DFT results

ZnTe in F-43m by Hartree-Fock => calculated VBM–CBM gap 8.30 eV; vs lab value: band gap 2.39 eV (2 K)
Al2 As5 Ga2 In1 in I-4m2, no. 119 by LDA => formation energy -0.36 eV atom⁻¹
rhenium triboride in R-3m, no. 166 by PBEsol => average volume per atom 9.0 Å^3/atom
Al3 Ga1 N4 in C2/m, no. 12, -0.5% biaxial strain in the (001) plane by r2SCAN => maximum first-shell bond length around gallium 2.077 Å, ε_zz (z normal to the (001) plane) 0.303 %
C1 Nb1 Sn1 W1 in P-3m1, no. 164 by PBEsol => average volume per atom 15.0 Å^3/atom
Ge3 S2 Se3 Sn2 in R3m, no. 160 by r2SCAN => average volume per atom 24.6 Å^3/atom
B2 P1 Sb1 in R3m, no. 160, +4.5% biaxial strain in the (0001) plane by r2SCAN (remark: without LO-TO splitting) => highest phonon wavenumber at q = 0 (without LO–TO splitting) 739 1/cm
K2MgSiS4 in I-42m by r2SCAN => crystal density 2.288 g/cm3, nearest-neighbor distance averaged over all atoms 2.442 Å, unit-cell edge length a 7.717 Å, c-axis length 6.309 Å, average distance d_avg from K to the 14 nearest atoms 3.454 Å